Computed values

Q: What does DFT-r2SCAN give for BaSn2O3 in Cmcm?
A: The mean vibrational wavenumber of the Ba sublattice is 85 cm^-1, the mean vibrational wavenumber of the Sn sublattice is 143 cm^-1 and the mean vibrational wavenumber of the O sublattice is 354 cm^-1.

Task: estimate the r²SCAN+U result for Mg2VO3 in Immm (at 300 K).
Answer: κph 35 W/(m K), isotopically pure lattice thermal conductivity 37 W/(m K), lattice thermal conductivity of a polycrystal with 100 nm grains 19 W/(m K), phonon thermal diffusivity 11 mm²/s, heat capacity at constant volume (Cv) 3.27 MJ/(m³ K) and heat-capacity-weighted mean anharmonic linewidth relative to frequency (%) 0.64

Q: What does DFT-r2SCAN give for BaIr2O6 in R3 (remark: may be too low, without LO-TO splitting)?
A: The phonon cut-off frequency ν_max is 705 cm^-1.

Task: estimate the DFT-r2SCAN result for Cu3TaTeSe3 in R3m.
Answer: peak electromechanical coupling k² of the shear thickness mode 1.0 %, maximum e31,f 0.16 C/m² and maximum harvesting FOM (e31,f)²/(ε_0ε_r) 0.38 GPa

Q: What does DFT-r2SCAN give for silver diphosphide (AgP2) in P21/c?
A: The rms displacement of Ag along the a axis at 298 K is 0.113 Å, the r.m.s. amplitude of vibration of silver parallel to the b axis at 298 K is 0.139 Å, the u_rms of Ag along c at 298 K is 0.121 Å, the rms displacement of P along the a axis at 298 K is 0.091 Å, the r.m.s. amplitude of vibration of phosphorus parallel to the b axis at 298 K is 0.088 Å and the u_rms of P along c at 298 K is 0.085 Å.

Task: estimate the DFT-r2SCAN result for Zr6FeGa2 in P-62m.
Answer: mean vibrational wavenumber of the Zr sublattice 137 cm^-1, mean vibrational wavenumber of the Fe sublattice 165 cm^-1 and mean vibrational wavenumber of the Ga sublattice 148 cm^-1

Task: estimate the r²SCAN+rVV10 result for K6Na3AlSb4 in P63/mmc (at 300 K).
Answer: κph 0.77 W/(m K), isotopically pure lattice thermal conductivity 0.77 W/(m K), lattice thermal conductivity of a polycrystal with 100 nm grains 0.62 W/(m K), phonon thermal diffusivity 0.64 mm²/s, heat capacity at constant volume (Cv) 1.21 MJ/(m³ K) and heat-capacity-weighted mean anharmonic linewidth relative to frequency (%) 3.4

Q: What does r²SCAN+rVV10 give for Sn3GeS4 in Pm?
A: The specific heat cv at 298 K is 0.338 J/(g K).

Task: estimate the DFT-r2SCAN result for MgAs4 in P41212 (at 300 K).
Answer: frequency at 50% cumulative lattice thermal conductivity for 100 nm grains 52 cm^-1 and frequency at 90% cumulative lattice thermal conductivity for 100 nm grains 98 cm^-1

Task: estimate the DFT-HSE06 result for double perovskite LiSm2OsO6.
Answer: high-frequency dielectric constant 4.62, refractive index 2.15, linear birefringence 0.072, sub-bandgap reflectance 0.133 and electronic contribution to the polarizability 15.5 Å³ per formula unit

Measurements on Mg2TiO4 (cubic, Fd-3m) find a refractive index of 1.959 (at 589 nm).
Q: What does DFT-r2SCAN give for inverse spinel magnesium orthotitanate in Imma (remark: has imaginary modes)?
A: The high-frequency dielectric constant is 3.87, the refractive index is 1.97, the linear birefringence is 0.268, the sub-bandgap reflectance is 0.106, the electronic contribution to the polarizability is 8.75 Å³ per formula unit and the highest polar longitudinal optical phonon frequency is 802 cm^-1.

Experimentally, Hf3N4 (I-43d) has a volume of 10.75 Å³/atom (diffraction).
Q: What does DFT-r2SCAN give for hafnium(IV) nitride (Hf3N4) in Fd-3m?
A: The atomic volume is 13.2 Å3/atom.